Calculated properties

PBEsol run on rock-salt TiN (Fm-3m), +3.6% uniaxial strain along [001], other dimensions held finished: calculated bandgap energy = 0.0 eV [observed: unstrained TiN (rock-salt (B1), Fm-3m): band gap = 0 eV (a metal, no gap)]
HSE06 run on half-Heusler titanium cobalt antimonide, (001) biaxial strain, ε = +1.2% finished: calculated bandgap energy = 1.4 eV
HSE06@PBE run on antifluorite K2Se (Fm-3m) finished: calculated bandgap energy = 3.0 eV
LAK run on KTO (KTaO3) (#221), (001) biaxial strain, ε = +1% finished: calculated bandgap energy = 2.7 eV [observed: unstrained KTaO3 (perovskite, cubic, Pm-3m): band gap = 3.62 eV (286 K, second of two analyses, Faraday effect)]
HSE06@PBE run on Sr4S3O (#221) finished: calculated bandgap energy = 3.6 eV
r²SCAN run on ScZn (#227) finished: calculated bandgap energy = 0.0 eV
r²SCAN run on CaZn2O3 (I4/mmm) finished: calculated bandgap energy = 1.7 eV
GW (G₀W₀@PBE) run on AlBN2 (R3m), -1% biaxial strain in the (11-20) plane finished: calculated bandgap energy = 4.6 eV
HSE06@PBE run on cesium fluorosilicate (Cs2SiF6) (#225) finished: calculated bandgap energy = 9.5 eV
optB88-vdW run on C15 Pt2La finished: calculated bandgap energy = 0.0 eV [observed: band gap = 0 eV (a metal, no gap)]
PW91 run on Zr (Fm-3m) finished: calculated bandgap energy = 0.0 eV [observed: Zr (hexagonal, P63/mmc): band gap = 0 eV (a metal, no gap)]
LDA run on NbWSi4 (#123), in the VWSi4 lattice finished: calculated bandgap energy = 0.0 eV
PBE run on AgCuSn (R3m) finished: calculated bandgap energy = 0.0 eV
LDA run on AlIn2N2P (#119) finished: calculated bandgap energy = 0.0 eV
HSE06@PBE run on chalcopyrite silver aluminium sulfide finished: calculated bandgap energy = 3.1 eV [observed: band gap = 3.19 eV (single crystal, 300 K, thermoreflectance)]
GLLB-SC run on beta-cadmium indium selenide (#82) finished: calculated bandgap energy = 1.9 eV [observed: band gap = 1.3 eV (β, indirect, absorption edge)]
revPBE run on wurtzite aluminum nitride (#186) finished: calculated bandgap energy = 4.2 eV [observed: band gap = 6.0 eV (direct)]
SCAN run on zinc-blende gallium phosphide (#216) finished: calculated bandgap energy = 1.8 eV [observed: band gap = 2.26 eV (cubic, 300 K)]
PBE run on TaWN (#156) finished: calculated bandgap energy = 0.0 eV
r²SCAN run on cubic titanium carbide, (001) biaxial strain, ε = -0.8% finished: calculated bandgap energy = 0.0 eV
GW (G₀W₀@PBE) run on zinc-blende aluminum phosphide, under uniaxial strain of +1% in the [111] direction finished: calculated bandgap energy = 2.3 eV [observed: unstrained AlP (zincblende, F-43m): band gap = 2.43 eV (300 K, indirect)]
HSE06 run on RuP2 (Pnnm), on the lattice of RuAs2 finished: calculated bandgap energy = 1.3 eV [observed: unstrained RuP2 (Pnnm): optical gap = 1.0 eV (ceramic, 298 K, approximate, sintered, diffuse reflectance)]
HSE06@PBE run on magnesium tin nitride (MgSnN2) (#166) finished: calculated bandgap energy = 3.0 eV [observed: MgSnN2 (alloy, Fm-3m): band gap = 2.3 eV]
HSE06@PBE run on ordered Ga0.5Al0.5N (#156), (11-20) biaxial strain, ε = -1% finished: calculated bandgap energy = 4.3 eV
PBE run on hexagonal lithium phosphide, +2% biaxial strain in (11-20), no Poisson relaxation finished: calculated bandgap energy = 0.7 eV
AM05 run on wurtzite GaN (P63mc), at 9 GPa finished: calculated bandgap energy = 2.3 eV [observed: GaN (hexagonal, P63mc) at ambient pressure: band gap = 3.45 eV]
r²SCAN run on NaLiS (#216) finished: calculated bandgap energy = 3.8 eV
SCAN run on delafossite copper indium oxide finished: calculated bandgap energy = 0.6 eV
GW (G₀W₀@PBEsol) run on alpha-quartz silica, (0001) biaxial strain, ε = +1% finished: calculated bandgap energy = 8.8 eV [observed: unstrained SiO2 (quartz, P3121): band gap = 9.0 eV (approximate)]
AM05 run on cubic zirconium nitride finished: calculated bandgap energy = 0.0 eV [observed: band gap = 0 eV (NaCl type, a metal, no gap)]
GW (G₀W₀@PBE) run on B1 magnesium oxide, under an applied pressure of 1.5 GPa finished: calculated bandgap energy = 7.3 eV [observed: MgO (rocksalt, Fm-3m) at ambient pressure: band gap = 7.77 eV (300 K)]
B3PW91 run on rock-salt barium telluride finished: calculated bandgap energy = 2.6 eV